{"formula": "In₃Sn₂Mo₂S₄", "sg": "R-3m, rhombohedral", "xc": "r2SCAN+rVV10", "K0 [GPa]": 54}
{"formula": "ordered Sn₀.₅Ge₀.₅S", "sg": "Pmc2₁, orthorhombic", "xc": "r2SCAN+rVV10", "K0 [GPa]": 33}
{"formula": "RbCo₂Sb₂", "sg": "I4/mmm, tetragonal", "xc": "r2SCAN", "K0 [GPa]": 29}
{"formula": "Cs4Hg3Zn3Ge2Se12", "sg": "C2/c", "xc": "r2SCAN", "K0 [GPa]": 26}
{"formula": "LiAlSi2C3", "sg": "Cmc21", "xc": "r2SCAN", "K0 [GPa]": 184}
{"formula": "Zr₃O₂", "sg": "Amm2, orthorhombic", "xc": "PBEsol", "K0 [GPa]": 159}
{"formula": "LaWB4", "sg": "Pbam", "xc": "PBEsol", "K0 [GPa]": 213}
{"formula": "Ba₃VO₅", "sg": "I4/mcm, tetragonal", "xc": "r2SCAN+U", "K0 [GPa]": 77}
{"formula": "Be2GeSiP4", "sg": "Pc", "xc": "r2SCAN", "K0 [GPa]": 95}
{"formula": "GeTe", "sg": "Cmc21", "xc": "r2SCAN+rVV10", "K0 [GPa]": 26, "measured": "GeTe (R3m): bulk modulus 36.7 GPa (resonant ultrasound spectroscopy at room temperature)"}
{"formula": "SrV3O9", "sg": "C2221", "xc": "r2SCAN", "K0 [GPa]": 29}
{"formula": "InSb₃O₆", "sg": "P2₁, monoclinic", "xc": "r2SCAN+rVV10", "K0 [GPa]": 31}
{"formula": "Li₁₃Ni₆Ge₅O₂₁F₃", "sg": "Cm, monoclinic", "xc": "r2SCAN", "K0 [GPa]": 130}
{"formula": "MoTe₂", "sg": "C2/m, monoclinic", "xc": "r2SCAN", "K0 [GPa]": 23, "measured": "MoTe2 (P63/mmc): bulk modulus 39.41 GPa (powder, synchrotron X-ray diffraction in a diamond anvil cell)"}
{"formula": "Ta₃NbMo₂C₂N₄", "sg": "P3m1, trigonal", "xc": "r2SCAN", "K0 [GPa]": 351}
{"formula": "Ba₁₆Ga₈TaNb₇O₄₈", "sg": "Fm-3m, cubic", "xc": "r2SCAN", "K0 [GPa]": 170}
{"formula": "NdCrB₄", "sg": "Cmmm, orthorhombic", "xc": "r2SCAN", "K0 [GPa]": 191}
{"formula": "Mg₂Ga₂TeSeBr₄", "sg": "R3m, rhombohedral", "xc": "r2SCAN+rVV10", "K0 [GPa]": 24}
{"formula": "Ta₆O₇", "sg": "Fm-3m, cubic", "xc": "r2SCAN", "K0 [GPa]": 267}
{"formula": "Li₂FeRhO₄", "sg": "P2/m, monoclinic", "xc": "r2SCAN+U", "K0 [GPa]": 131}
{"formula": "Sr₂Pd₂Al", "sg": "Immm, orthorhombic", "xc": "r2SCAN", "K0 [GPa]": 51}
{"formula": "Li₃HTe", "sg": "Pm-3m, cubic", "xc": "r2SCAN", "K0 [GPa]": 35}
{"formula": "Pb4Hf3TiO12", "sg": "Pc", "xc": "r2SCAN", "K0 [GPa]": 98}
{"formula": "V₂B₂C", "sg": "R-3m, rhombohedral", "xc": "r2SCAN", "K0 [GPa]": 264}
{"formula": "Sn₂GeTe₃", "sg": "P3m1, trigonal", "xc": "r2SCAN+rVV10", "K0 [GPa]": 36}
{"formula": "Cr₂RuB₁₂", "sg": "Pnnm, orthorhombic", "xc": "r2SCAN", "K0 [GPa]": 267}
{"formula": "ordered Cd₀.₅Zn₀.₅Sb", "sg": "P2₁2₁2₁, orthorhombic", "xc": "r2SCAN+rVV10", "K0 [GPa]": 52}
{"formula": "TlLa₂VMo₂O₁₂", "sg": "P-1, triclinic", "xc": "r2SCAN", "K0 [GPa]": 59}
{"formula": "Cs₂Tl₂NiSn₂Te₉", "sg": "Fmmm, orthorhombic", "xc": "r2SCAN+rVV10", "K0 [GPa]": 22}
{"formula": "BaZr₂N₃", "sg": "P-3m1, trigonal", "xc": "r2SCAN", "K0 [GPa]": 167}
{"formula": "PtSnSe", "sg": "Pca21", "xc": "r2SCAN", "K0 [GPa]": 117}
{"formula": "MoTc₄Si₃", "sg": "I4/mcm, tetragonal", "xc": "r2SCAN", "K0 [GPa]": 276}